Task: estimate the revPBE+D3(BJ) result for a nanosheet of HgSiCSe (under +1.5% of biaxial strain in its plane) (remark: doubtful).
Answer: work function 4.09 eV

Task: estimate the DFT-PBE result for the (100) surface of alpha-PbO2-type SnO₂ (9.6 Å film).
Answer: mean distance to the nearest neighbour 2.040 Å, distance between the film's outermost nuclei 9.394 Å and shortest distance between two atoms 1.986 Å

Q: What does DFT-r2SCAN give for the (110) surface of AlSb (F4̄3m) (8.7 Å film)?
A: The mean distance to the nearest neighbour is 2.659 Å, the distance between the film's outermost nuclei is 7.117 Å and the shortest distance between two atoms is 2.646 Å.

Q: What does PET-OMat-S (machine-learned potential) give for Fe₂SrAs₂ (I4/mmm)?
A: The volume is 18.4 Å³/atom.
When Fe2SrAs2 (I4/mmm) is measured, the volume is 19.04 Å³/atom (diffraction).

Q: What does SevenNet-l3i5 (machine-learned potential) give for BaSO₃ (Pnma)?
A: The bulk modulus is 41 GPa.

Task: estimate the rev-vdW-DF2 result for the V_S⁰ defect (4-fold site) in Ga₂NiS₄ (C2/m) (28-atom cell).
Answer: mean outward shift of the defect site's first shell of neighbours -0.329 Å and largest shift of a host atom 1.347 Å

Task: estimate the DFT-HSE06 result for the (112̄0) surface of ScKO₂ (R3̄m) (4.8 Å film).
Answer: calculated smallest direct gap 3.286 eV

Task: estimate the DFT (LDA) result for the Hg_In defect in Al₂ScIn₃N₆ (P31m) (1 in 9) (remark: doubtful: the moment doesn't fit the electron count, so bands are partly filled on this k-mesh).
Answer: net spin moment of the cell 0.897 μB and largest spin moment on one atom 0.230 μB